DFT results

| compound | space group | case | method | remark | result | experiment |
|---|---|---|---|---|---|---|
| zinc-blende InAs | F-43m | - | PBEsol+D3 | without LO-TO splitting | top zone-centre optical mode 221 cm-1 | highest zone-centre phonon 221.8 cm⁻¹ (polycrystal, 295 K, micro-Raman) |
| cubic SrSnO3 | Pm-3m | - | DFT (r2SCAN) | - | volume 13 Å3/atom | SrSnO3 (Pnma): volume 13.13 Å³/atom (diffraction) |
| BaTiO3 | Amm2 | -3% biaxial strain in the (001) plane | rigid-ion Morse (force field) | doubtful | ΔE vs. the undeformed cell 26.73 meV per atom; average in-plane normal stress (+ tensile, − compressive) -11.62 GPa | - |
| SiGe | Imm2 | +1.6% uniaxial strain along [100] | PET-MAD-S 1.6 (machine-learned potential) | - | ΔE vs. the undeformed cell 2.067 meV per atom; longitudinal stress in uniaxial tension (+) or compression (−) 1.912 GPa | - |
| PbCdS2O6 | Pm | +1% uniaxial strain along [001] | DFT (LDA) | - | ΔE vs. the undeformed cell 0.221 meV per atom; longitudinal stress in uniaxial tension (+) or compression (−) 0.549 GPa | - |
| Al2Ge4O11 | P-1 | -0.5% uniaxial strain along [010] | PET-OMat-S+D3(BJ) (machine-learned potential) | - | volume 14 Å3/atom | - |
| AlH3 | R-3c | (0001) plane strained biaxially by -2.4%, remaining dimensions unchanged | DFT-PBE | doubtful | harmonic average of the effective mass of holes over crystal directions 1.514 m_0; ΔE vs. the undeformed cell 1.745 meV per atom | - |
| Ga2GeSiO7 | Cm | - | DFT-PBEsol | - | average electron effective mass 0.32 m_0 | - |
| K2TaSbO6 | Fm-3m | - | DFT-PBE | without LO-TO splitting | top zone-centre optical mode 812 cm-1 | - |
| wurtzite AlSb | - | -1% isotropic strain within the (11-20) plane | DFT-PBEsol | doubtful | static k value 13 | unstrained AlSb (F-43m): static permittivity 11 (300 K) |
| Ni2NBr | P3m1 | under 20 GPa | revPBE | - | volume 13 Å3/atom | - |
| Cu4S3Se | P3m1 | under 3 GPa | PET-OMat-S (machine-learned potential) | - | volume 18 Å3/atom | - |
| WMo2VS8 | Imm2 | -3.6% isotropic strain within the (010) plane | DFT (LDA) | - | DOS within ~0.4 eV of EF 0.291 states/eV per atom; ΔE vs. the undeformed cell 42.59 meV per atom; average in-plane normal stress (+ tensile, − compressive) -12.10 GPa | - |
| LiPbGe | P6_3/mmc | - | DFT-PBE | doubtful | DOS within ~0.2 eV of EF 0.407 states/eV per atom | - |
| Sr2HfTiO6 | I4/m | - | DFT-PBEsol | doubtful | average electron effective mass 0.77 m_0 | - |
| ScGaO3 | C2/m | - | MACE-MPA-0 (machine-learned potential) | - | volume 12 Å3/atom | - |
| Y2Sc3N5 | C2/m | +1.6% strain applied along the [100] axis | DFT-PBEsol | - | longest N bond length in the first coordination shell 2.407 Å; mean transverse strain ε_trans -0.303 % | - |
| CuSb2Au | Cmmm | in the unit cell of AgSb2Au | MS2 | - | DOS within ~0.2 eV of EF 0.405 states/eV per atom; mean Fermi velocity ⟨vF⟩ 11.81 10⁵ m/s | - |
| Ba3CuVO6 | C2/c | - | DFT (r2SCAN) | - | net magnetic moment μ 0.2 Bohr magnetons per atom | - |
| Cu2AgSn2 | P3m1 | - | RPBE | - | theoretical electronic band gap 0.0 eV | - |
| SiO2 | C2221 | +2% biaxial strain in the (001) plane | DFT-PBE | - | ΔE vs. the undeformed cell 2.548 meV per atom; average in-plane normal stress (+ tensile, − compressive) 1.247 GPa | - |
| Ga3PAs2 | P3m1 | P3m1-type order, 33% pairs of dissimilar atoms | GFN1-xTB (tight binding) | - | relative energy vs. the P3m1 ordering with 17% heteroatomic pairs -3.123 meV per atom | - |
| CsCr3TaO9 | Pmn21 | - | PBE+U | - | lattice parameter a 3.947 Å; cell parameter along the b axis 6.269 Å; c-axis lattice parameter 14.91 Å | - |
| CoAl | P2_13 | - | WC | - | net magnetic moment μ 0.0 Bohr magnetons per atom | - |
| Al2AsSb | R3m | +2.4% isotropic strain within the (10-10) plane | DFT (LDA) | - | lowest zone-center optical phonon frequency (negative if imaginary) 62.98 cm-1 | - |
| HfZr2SiO8 | I-4 | - | DFT-PBEsol | - | volume 11 Å3/atom | - |
| rocksalt TmP | - | - | DFT-PBEsol | - | D_calc 7.840 g/cm³; mean distance to the closest neighbouring atom 2.766 Å; lattice parameter a 5.533 Å; mean distance between the phosphorus site and the 6 closest atoms 2.766 Å | density 7.669 g/cm³ (X-ray), a = 5.573 Å (NaCl type) |
| K2CdSe2O6 | R-3m | -1% isotropic strain within the (0001) plane | mBJ | - | theoretical lowest direct bandgap 5.330 eV | - |
| LaH3O3 | P63 | on the lattice of YH3O3 | DFT-PBE | - | theoretical electronic band gap 4.8 eV | - |
| Ta2Nb3As5 | C2/m | under 9 GPa | DFT-PBEsol | - | DOS within ~0.2 eV of EF 0.589 states/eV per atom | - |
| PbTi2SnO6 | P4/mmm | - | MACE-MPA-0 (machine-learned potential) | - | elastic tensor component C44 87.91 GPa; polycrystalline Poisson's ratio ν (Hill average) 0.295; longitudinal sound velocity vl (polycrystalline) 6.545 km/s; polycrystalline shear wave velocity 3.531 km/s; Debye temperature ΘD from the average sound velocity 506.6 K | - |
| Se | C2/m | - | LDA+SOC | doubtful | DOS within ~0.2 eV of EF 0.192 states/eV per atom | - |